Formula	Space group	System	Functional	Remark	top zone-centre optical mode [cm⁻¹]	experimental value
InGaPAs	R3m	-	SevenNet-l3i5 (machine-learned potential)	without LO-TO splitting	324	-
rhombohedral ordered CdSe0.5Te0.5	#160	under biaxial strain of -1.5% in the (0001) plane	PBEsol	without LO-TO splitting	179	-
2H-WSSe	P63mc	+2% biaxial strain in the (0001) plane	rev-vdW-DF2	without LO-TO splitting	401	WSSe (Janus 2H-type monolayer, P3m1): highest zone-centre phonon 423 cm⁻¹ (monolayer, 10 K, Raman)
rhombohedral AlYPAs	#160	in the InAlPAs lattice	PBE	without LO-TO splitting	365	-
rock-salt SrO	Fm-3m	-	PBEsol	without LO-TO splitting	209	highest zone-centre phonon 227 cm⁻¹ (infrared dielectric response)
Cu3Au-type Zn3Ti	-	-	PBE	without LO-TO splitting	249	-
rhombohedral GaInMg3O6	#160	-	SevenNet-l3i5 (machine-learned potential)	without LO-TO splitting	638	-
trigonal tellurium	-	-	PET-OMat-S+D3(BJ) (machine-learned potential)	without LO-TO splitting	134	highest zone-centre phonon 141 cm⁻¹ (Raman at room temperature)